formula  symmetry  case  functional  remark  formation enthalpy [eV atom⁻¹]  observed
BiSbSeTe2  Cm  -  rev-vdW-DF2  -  -0.22  -
AlMoCo6  P4/mmm  -  LDA  -  -0.22  -
MoOS  Cmmm  -  PBE  -  -1.07  -
β-Si3N4  -  P63/m before relaxation  MS2  -  -1.18  formation enthalpy -828 kJ/mol (powder, 298.15 K, fluorine combustion calorimetry)
Fe6Co5Ni  Pmmm  -  PBE  -  -0.04  -
WSn4S10  P-3m1  -  rVV10  -  -0.47  -
Bi2Te  P4/nmm  -  PBE+D3(BJ)  -  0.05  -
NbMnCoTl  F-43m  -  SevenNet-l3i5 (machine-learned potential)  not the ground state  0.25  -
Mo4Se5Te3  Pm  -  rev-vdW-DF2  -  -0.51  -
SnSi4  R-3m  -  PBE  -  0.13  -
wurtzite SiGe  P6_3mc  -  PBEsol  -  0.03  -
TiNbO4  P-42_1m  -  MACE-MPA-0 (machine-learned potential)  -  -2.88  -